Sc2Mn2SiGe [Pmn21] by r²SCAN (remark: not the ground state) => density 4.834 g/cm³, mean distance to the closest neighbouring atom 2.629 Å, unit-cell parameter a 3.878 Å, b-axis lattice constant 6.769 Å, unit cell dimension c 7.864 Å, mean bond length at the Si site for 9-fold coordination 2.696 Å
MgAg2GeO4(100) surface [I-4], film 12.5 angstroms in thickness by MACE-MPA-0 (machine-learned potential) => surface formation energy 0.82 J/m^2
LiAs [P21/c] by GGA-PBEsol => unit-cell parameter a 5.754 Å, b-axis lattice constant 5.245 Å, unit cell dimension c 10.58 Å, density 3.848 g/cm³, mean distance to the closest neighbouring atom 2.563 Å, angle β between the conventional lattice vectors a and c 117.7 deg; vs observed: a = 5.79, b = 5.24, c = 10.7 Å (on the paper's own axes), density = 3.77 g/cm³ (monoclinic, X-ray)
Pu2Ni2Sn [P4/mbm] by r²SCAN (remark: not the ground state) => net magnetic moment μ 2.04 μB per atom
Ga4Al4As7Sb [Cm], neutral As vacancy (site 7 of 7), 32-atom cell by r²SCAN => calculated energy separation between the highest filled and lowest empty states 0.000 eV
YSc3Al2N6 [P2/m], neutral point defect Va_Al, 24 atoms per supercell by GGA-PBEsol => net spin magnetic moment per cell 1.093 μB, highest spin magnetic moment among all atomic sites 0.216 μB
Mg3SeTe2(010) surface [Cc], film 6.7 angstroms in thickness by HSEsol => calculated band-gap energy 3.09 eV
Ra2LaOsO6 [Fm-3m] by HSE (remark: not the ground state) => calculated widest DOS gap near the Fermi level E_F 1.853 eV, calculated energy separation between the highest filled and lowest empty states 1.853 eV, highest spin magnetic moment among all atomic sites 1.703 μB
CaCuW2O8 [P-1] by HSEsol (remark: doubtful) => calculated widest DOS gap near the Fermi level E_F 2.972 eV
In3AlN3P(11-20) surface [P3m1], film 7.1 angstroms in thickness by vdW-DF2 (remark: doubtful: it includes the strain energy of another functional's geometry) => surface formation energy 0.47 J/m^2
K2HgTe2 [Ibam], Sb substituting for Te, 1 in 12 by optPBE-vdW (remark: doubtful: it includes the strain energy of another functional's geometry) => ΔE_sub 1.53 eV
Cs2PbCl2Br2(100) surface [I4/mmm], film 8.4 angstroms in thickness by DFT-LDA => valence band maximum below the vacuum level 5.40 eV